Simulation summary

Formula  Symmetry  Case  Theory  Remark  Calculated absorber band gap in the cell [eV]  observed
Al2 As4 Cd1 Sn1  Pmn2$_{1}$, #31  -  HSE06, with r2SCAN's spin-orbit correction  -  1.42  -
Ge1 Mg2 P4 Sn1  I$\bar{4}$, #82  light: 450, lifetime: 1, gap: HSE06, bands: semilocal  HSE06, with r2SCAN's spin-orbit correction  -  2.25  -
Be1 Cd1 Se2  I$\bar{4}$2d, #122  light: 450, lifetime: 1, gap: HSE06, bands: semilocal  HSE06, with r2SCAN's spin-orbit correction  -  2.72  -
InAlAs2  Pna21  light: sun, lifetime: 1, gap: HSE06, bands: semilocal  HSE06, with r2SCAN's spin-orbit correction  -  1.50  -
As1 In1 Te3 Zn3  Pmm2, #25  light: sun, lifetime: 1, gap: HSE06, bands: semilocal  HSE06, with r2SCAN's spin-orbit correction  -  1.47  -
chalcopyrite magnesium germanium phosphide  -  light: 520, lifetime: 1, gap: HSE06, bands: semilocal  HSE06, with r2SCAN's spin-orbit correction  -  2.07  MgGeP2 (sphalerite, F-43m): band gap 2.0 eV
Al1 Cd1 Sb1 Se1  Pca2$_{1}$, #29  -  HSE06, with r2SCAN's spin-orbit correction  -  1.55  -
In3GaAl4As8  P-42m  light: sun, lifetime: 1, gap: HSE06, bands: semilocal  HSE06, with r2SCAN's spin-orbit correction  -  1.48  -
ordered ZnSe$_{0.875}$S$_{0.125}$  P$\bar{4}$2m, #111  -  HSE06, with r2SCAN's spin-orbit correction  -  2.31  -
Os1 Sb1 Se1  P2$_{1}$/c, #14  light: sun, lifetime: 1, gap: G0W0, bands: semilocal  G₀W₀@r2SCAN, with r2SCAN's spin-orbit correction  -  1.36  -
chalcopyrite cadmium silicon arsenide  -  light: lamp, lifetime: 1, gap: HSE06, bands: semilocal  HSE06, with r2SCAN's spin-orbit correction  -  1.39  band gap 1.55 eV (chalcopyrite)
ordered Cd$_{0.5}$Zn$_{0.5}$S  Pna2$_{1}$, #33  light: 405, lifetime: 1, gap: HSE06, bands: semilocal  HSE06, with r2SCAN's spin-orbit correction  -  2.64  -
rock-salt ScN  Fm-3m  -  HSE06, without spin-orbit coupling  -  0.92  band gap 0.9 eV
Al2 Ge1 Te1  I$\bar{4}$2d, #122  -  HSE06, with r2SCAN's spin-orbit correction  -  1.47  -
chalcopyrite CdGeP2  I-42d  light: lamp, lifetime: 1, gap: HSE06, bands: semilocal  HSE06, with r2SCAN's spin-orbit correction  -  1.67  band gap 1.8 eV
Mg18 O40 Pb11  C2/m, #12  light: lamp, lifetime: 1, gap: HSE06, bands: semilocal  HSE06, with r2SCAN's spin-orbit correction  -  1.92  -
Ir2 Si3 Te3  R$\bar{3}$, #148  light: 520, lifetime: 1, gap: HSE06, bands: semilocal  HSE06, with r2SCAN's spin-orbit correction  -  1.48  -
Ca2 Pb1 Te3  I4/mmm, #139  -  HSE06, with r2SCAN's spin-orbit correction  -  1.00  -
chalcopyrite copper aluminum diselenide  I$\bar{4}$2d, #122  light: 450, lifetime: 1, gap: HSE06, bands: semilocal, shift: 0.34  HSE06, with r2SCAN's spin-orbit correction and a shift set by hand  with an input set by hand  2.65  band gap 2.72 eV (298 K, direct)
Ag1 In1 Se4 Zn2  I$\bar{4}$2m, #121  -  HSE06, with r2SCAN's spin-orbit correction  -  1.44  -
ordered Mg$_{0.25}$Zn$_{0.75}$Te  I$\bar{4}$2m, #121  light: 520, lifetime: 1, gap: HSE06, bands: semilocal  HSE06, with r2SCAN's spin-orbit correction  -  2.08  Mg0.25Zn0.75Te (alloy, F-43m): band gap 2.4 eV (UV-vis-NIR transmittance)
Al1 As7 Ga6  R3m, #160  -  HSE06, with r2SCAN's spin-orbit correction  -  1.36  -
Al1 As4 Ga1 Mg1 Sn1  I$\bar{4}$, #82  light: sun, lifetime: 1, gap: HSE06, bands: semilocal  HSE06, with r2SCAN's spin-orbit correction  -  1.48  -
In2 P2 Te1 Zn1  Pmn2$_{1}$, #31  -  HSE06, with r2SCAN's spin-orbit correction  -  1.39  -
Bi1 Li1 Mg3 Te2  Pmn2$_{1}$, #31  light: sun, lifetime: 1, gap: HSE06, bands: semilocal  HSE06, with r2SCAN's spin-orbit correction  -  1.26  -
F1 O1 Rh1  Pmn2$_{1}$, #31  light: 405, lifetime: 1, gap: HSE06, bands: semilocal  HSE06, with r2SCAN's spin-orbit correction  -  2.07  -
2H-tungsten ditelluride  -  -  HSE06, with r2SCAN's spin-orbit correction  -  1.05  WTe2 (1T'): band gap 0.06 eV (monolayer, film, epitaxial, approximate, spin-orbit gap, STS and ARPES)
TlPb2O2I  P21/m  light: 405, lifetime: 1, gap: HSE06, bands: semilocal  HSE06, with r2SCAN's spin-orbit correction  -  2.63  -
Ba4 Sb2 Te1  I$\bar{4}$2d, #122  light: 638, lifetime: 1, gap: G0W0, bands: semilocal  G₀W₀@r2SCAN, with r2SCAN's spin-orbit correction  -  1.74  -
As2 Ba3 Ga1 Li1 O5 Sc2  I$\bar{4}$m2, #119  light: sun, lifetime: 1, gap: G0W0, bands: semilocal  G₀W₀@r2SCAN, with r2SCAN's spin-orbit correction  -  1.73  -
SbI2Cl  P-1  light: 405, lifetime: 1, gap: HSE06, bands: semilocal  HSE06, with r2SCAN's spin-orbit correction  -  2.62  -
Cd1 Ga1 Li1 Te3  C222$_{1}$, #20  light: lamp, lifetime: 1, gap: HSE06, bands: semilocal  HSE06, with r2SCAN's spin-orbit correction  -  1.84  -